[HSE06] tetragonal PdPtSi₂ in P4/mmm, #123 (remark: doubtful: it includes the strain energy of another functional's geometry): formation energy = -0.32 eV/atom
[HSE06] trigonal Hg₆S₅Te in P31m, #157: calculated smallest direct gap = 0.306 eV, hole mass (harmonic mean over directions) = 0.096 m_e
[PBEsol+D3(BJ)] monoclinic Cu₂MgSSiTe₃ in Pc, #7: formation energy = -0.30 eV/atom
[r2SCAN] monoclinic NaS₂Sb in C2/m, #12: lattice constant a = 12.71 Å, lattice constant b = 5.548 Å, lattice constant c = 5.866 Å, density = 3.729 g/cm³, mean distance to the nearest neighbour = 2.580 Å, β of the conventional cell = 116.0 °; vs measured: NaS2Sb (β, NaCl type, high-temperature modification, Fm-3m): density = 3.54 g/cm³ (directly measured, not X-ray density)
[SCAN] tetragonal ordered Mg₀.₂₅Zn₀.₇₅Pt in I4/mmm, #139 (remark: doubtful: it includes the strain energy of another functional's geometry): formation energy = -0.74 eV/atom
[LDA] tetragonal Au₅MgP in P4/mmm, #123: calculated band gap = 0.00 eV
[r2SCAN] Hf2TaCo9 in R-3m, +2.25% biaxial strain in the (0001) plane: density of states within about 0.4 eV of the Fermi level = 1.406 states/eV per atom, energy relative to the unstrained cell = 16.68 meV/atom, mean in-plane stress, positive in tension = 9.353 GPa
[rSCAN] monoclinic Al₂Ge₂H₁₂N₂ in P2₁/c, #14: mean electron effective mass = 0.86 m_e
[HSEsol+SOC] C2H6Hg2O6S2 in C2/c, at 4.5 GPa: calculated smallest direct gap = 4.212 eV
[r2SCAN] tetragonal FeMo₂Pt₉ in P4/mmm, #123, in the Cr₂FePt₉ lattice: bulk modulus = 296 GPa
[r2SCAN+SOC] rhombohedral Al₃Cu₃Pt in R3m, #160: calculated band gap = 0.00 eV
[LDA] rhombohedral Br₆CsI in R-3, #148: calculated band gap = 1.37 eV
[r2SCAN] tetragonal CuTl₅ in P4/mmm, #123: density of states within about 0.2 eV of the Fermi level = 0.500 states/eV per atom
[MS0] orthorhombic ordered Sr₂Sn₀.₅Ge₀.₅O₄ in Cmmm, #65 (remark: doubtful): hole mass (harmonic mean over directions) = 1.507 m_e
[r2SCAN] NaHg in Pmma, at 4 GPa, started as Cmcm: lattice constant a = 5.056 Å, lattice constant b = 3.251 Å, lattice constant c = 5.270 Å, density = 8.572 g/cm³, mean distance to the nearest neighbour = 3.058 Å, shortest distance from Hg to another atom = 3.058 Å
[optB86b-vdW+U+SOC] monoclinic CCl₂N₂Pb₂ in C2/m, #12: hole mass (harmonic mean over directions) = 0.610 m_e
[PBEsol] CdCuAs in I41md: volume = 18.4 Å³/atom
[PBEsol] TlAlPAs in I41md, on the lattice of InAlPAs: reflectance at 589 nm = 58.16 %, refractive index at 589 nm = 3.572, extinction coefficient at 589 nm = 3.640, refractive index at 193 nm = 1.045, extinction coefficient at 193 nm = 2.562
[r2SCAN+D3(BJ)] triclinic NbS₃, +1.6% biaxial strain parallel to (001): calculated band gap = 0.52 eV; vs measured: unstrained NbS3 (P-1): band gap = 1.0 eV (photoconduction edge)
[BLYP] rhombohedral Ga₅N₃P₂ in R3m, #160, +1.5% biaxial strain parallel to (0001): density of states within about 0.2 eV of the Fermi level = 0.045 states/eV per atom
[r2SCAN+rVV10] MoW2Se3Te3 in P3m1, at 4 GPa: volume = 21.6 Å³/atom
[SG4] orthorhombic Cs₂O₄U in Cmmm, #65, uniaxial strain ∥ [100]: +3%, transverse dimensions constant: calculated smallest direct gap = 2.092 eV
[PBEsol] orthorhombic Bi₃Pd₈SbSr₄ in Fmm2, #42, -3% biaxial strain parallel to (010): volume = 22.9 Å³/atom
[MACE-MPA-0 (machine-learned potential)] orthorhombic InLi₂S₄Sc in P222₁, #17: shear modulus (Hill average) = 14.88 GPa, Young's modulus (Hill average) = 39.09 GPa, Poisson's ratio (Hill average) = 0.314, longitudinal speed of sound in a polycrystal = 4.535 km/s, transverse speed of sound in a polycrystal = 2.362 km/s, elastic Debye temperature = 274.7 K
[HSE06] tetragonal FeIn₃Ir₄ in P4/mmm, #123, in the FeIr₄Al₃ lattice: calculated band gap = 0.00 eV
[PBEsol] trigonal ordered Na₀.₅Li₀.₅NbTe₂ in P-3m1, #164: elastic Debye temperature = 262.0 K
[HSE06] orthorhombic ordered In₂Se₀.₅S₀.₅ in Amm2, #38, ε_biax = +1.5% in the (001) plane, all other strains zero: density of states within about 0.2 eV of the Fermi level = 0.175 states/eV per atom, energy relative to the unstrained cell = 3.065 meV/atom, mean in-plane stress, positive in tension = 1.191 GPa
[LDA] hexagonal AsHInNa in P6₃mc, #186: volume = 19.9 Å³/atom
[PBEsol] rhombohedral Ca₂CdCo₃ in R-3m, #166: density = 6.050 g/cm³, mean distance to the nearest neighbour = 2.720 Å, lattice constant a = 5.097 Å, lattice constant c = 13.52 Å, mean distance from the Cd site to its 12 nearest neighbours = 2.857 Å
[PET-MAD-S 1.6+D3(BJ) (machine-learned potential)] monoclinic F₃In₂Sb₃Sc₂ in C2, #5: volume = 24.9 Å³/atom
[PBEsol] orthorhombic Au₃Cu₂Sn in Cmmm, #65: density of states within about 0.2 eV of the Fermi level = 0.292 states/eV per atom, shear modulus (Hill average) = 23.19 GPa, Young's modulus (Hill average) = 65.94 GPa, Poisson's ratio (Hill average) = 0.422, longitudinal speed of sound in a polycrystal = 3.452 km/s, transverse speed of sound in a polycrystal = 1.270 km/s
[PBEsol] cubic GeMg₆O₈ in Fm-3m, #225, -0.8% biaxial strain parallel to (001): calculated smallest direct gap = 4.262 eV